Computed values

VCrB₂ in Amm2, #38, P = 2.5 GPa by HSE06 (remark: without LO-TO splitting) → highest optical phonon frequency at Γ 809 cm⁻¹
BN in Fmm2, +5.4% shear strain between [001] and [010] by LDA (remark: without LO-TO splitting) → highest optical phonon frequency at Γ 1419 cm⁻¹; vs measured: unstrained BN (hexagonal, AA' stacking, P63/mmc): highest zone-centre phonon 1366 cm⁻¹ (Raman spectroscopy)
V₃Mo₂ in R3̄m, #166, P = 12 GPa by r2SCAN (remark: without LO-TO splitting) → highest optical phonon frequency at Γ 302 cm⁻¹
VW₂N₃ in P6̄2c, #190 by r2SCAN (remark: doubtful: the cell and its end members may not have kept one structure) → excess enthalpy over a mechanical mixture of P6̄m2 WN and P6̄m2 VN -86.18 meV atom⁻¹